Calculated properties

GFN1-xTB (tight binding) gives InGa2P3 (Imm2) (4 GPa) a mean atomic volume of 22.3 Å3/atom.
r²SCAN gives Zn5S3Se2 (R3m) a calculated bandgap of 2.15 eV.
As measured, PtBi2 (Pa-3) has a volume of 25.09 Å³/atom (diffraction). LAK predicts that γ-platinum dibismuthide has a mean atomic volume of 29.7 Å3/atom.
Measurements on unstrained Sr2CuTeO6 (tetragonal double perovskite, I4/m) find an ordered moment of 0.69 μB (powder, for Cu, 1.5 K, neutron diffraction). PBEsol gives Sr2CuTeO6 (I4/m) (+1.6% biaxial strain in the (001) plane) a max. atomic spin moment ms of 0.602 μB, a strain energy Es of 3.355 meV atom⁻¹ and an average in-plane stress (tensile positive) of 2.592 GPa.
Stillinger-Weber (force field) gives Cd5Zn5S2Te8 (Cm) an incompressibility of 52 GPa.
GFN1-xTB (tight binding) predicts that Ga2AsP (Cm) (+1% uniaxial strain along [001]) has a strain energy Es of 0.875 meV atom⁻¹ and a uniaxial stress (tension positive) of 1.203 GPa.
In the lab, unstrained CsO3Cl (R3m) shows a = 6.424, c = 8.254 Å and a density of 3.568 g/cm³. PBE gives CsO3Cl (R3m) (biaxial ε∥ = +0.75%, (11-20) plane) an a of 6.511 Å, a c-axis length of 8.950 Å, a crystallographic density Dx of 3.302 g/cc, an average nearest-neighbor distance ⟨dNN⟩ of 1.868 Å, a shortest Cl nearest-neighbour distance of 1.510 Å and a longest Cl bond length in the first coordination shell of 1.511 Å.
PW91 gives hexagonal FeSe (P63/mmc) a density of states within about 0.2 eV of the Fermi energy of 1.115 states/eV per atom, a spin polarization around the Fermi energy of -40.97 % and a max. atomic spin moment ms of 2.287 μB.